crystal	symmetry	system	theory	remark	result	expt.
BeCdGe2P4	I-42m	-	DFT-HSE06	-	magnetic moment 0.00 μB per atom	-
Ag2Cu7	I4/mmm	-	DFT (LDA)	-	shear modulus 38 GPa; Young's modulus 105 GPa	-
Mg2Si	Fm-3m	-	DD-RSH-CAM	-	calculated excess of the least direct gap over the band gap by DD-RSH-CAM 1.87 eV	-
BiS2	C2/m	-	r2SCAN+rVV10	-	bulk modulus 38 GPa	bulk modulus = 35.5 GPa (monoclinic high-pressure phase, powder XRD in diamond anvil cell)
Fe3Mn13	P4/mmm	-	DFT-r2SCAN	-	magnetic moment 1.30 μB per atom	-
GeO8Ti3	C222	(101) surface	DFT-r2SCAN	-	surface energy 0.79 J/m²	-
AlTaO4	Cmmm	-	DFT-HSE06	-	calculated band gap 3.49 eV	-
KNa2NiO2	I4/mmm	-	DFT-r2SCAN	-	volume 16.2 Å³ per atom	-
AlBrTe	Pnnm	(010) surface	r2SCAN+rVV10	-	surface energy 0.11 J/m²	-
Zn2TeSe	R3m	neutral Zn vacancy	r2SCAN+rVV10	-	change of the net moment by a vacancy 0.00 μB	-
La2MgSb4	P-4m2	-	r2SCAN+rVV10	-	volume 30.6 Å³ per atom	-
B20 RuSi	-	-	DFT-HSE06	-	calculated least direct gap 0.83 eV; calculated band gap with spin-orbit coupling 0.65 eV; density 8.35 g/cm³; energy above competing phases -105 meV/atom	band gap = 0.26 eV (electrical transport), band gap = 0.31 eV (activated resistivity), density = 8.25 g/cm³ (FeSi type)
AgF4OV	P21/c	-	an optimally tuned hybrid (PBE-based)	-	tuned share of exact exchange at short range 45.1 %; spread of the Wannier function that it's tuned on 2.45 Å²	-
Ba2O6TeZn	Fm-3m	-	DFT-PBEsol	-	bulk modulus 131 GPa	Ba2O6TeZn (12-layer polytype, R-3m): bulk modulus = 108 GPa (powder, synchrotron X-ray diffraction in a diamond anvil cell with neon)
BaNd2NiO5	Immm	(013) surface	r2SCAN+U	-	surface energy 0.96 J/m²	-
Ba3Bi2Pd	Pnma	-	r2SCAN+rVV10	-	formation energy -1.05 eV per atom	-
Ag2CdSnTeSe3	Cm	neutral Ag vacancy, Ag-rich	r2SCAN+rVV10	-	formation energy 0.25 eV	-
Nd3ZnN	Pm-3m	-	DFT-r2SCAN	4f moments left out	magnetic moment 0.00 μB per atom	-
DyKS2	P63/mmc	-	DFT-r2SCAN	4f levels left out	calculated band gap 2.73 eV	-
β-B2O3	Cmc21	-	DFT-r2SCAN	-	depth of the self-trapped hole's level 2.66 eV; hole self-trapping energy 1.015 eV	-
BiTi	P4/nmm	-	rev-vdW-DF2	-	formation energy -0.18 eV per atom	-
ordered Sc0.5Al0.5N	Pmc21	-	derived from a search for surface states (r2SCAN)	may differ on a face or cut of like energy	share of the crystal's semilocal gap that the face keeps 71 %	-
Al8Mn4Tb	I4/mmm	-	DFT-r2SCAN	-	density 4.90 g/cm³; energy above competing phases -10 meV/atom; states at Fermi level 0.30 per eV per atom	-
Mg3MnNi8	R3m	(01-15) surface	DFT-r2SCAN	-	surface energy 1.92 J/m²	-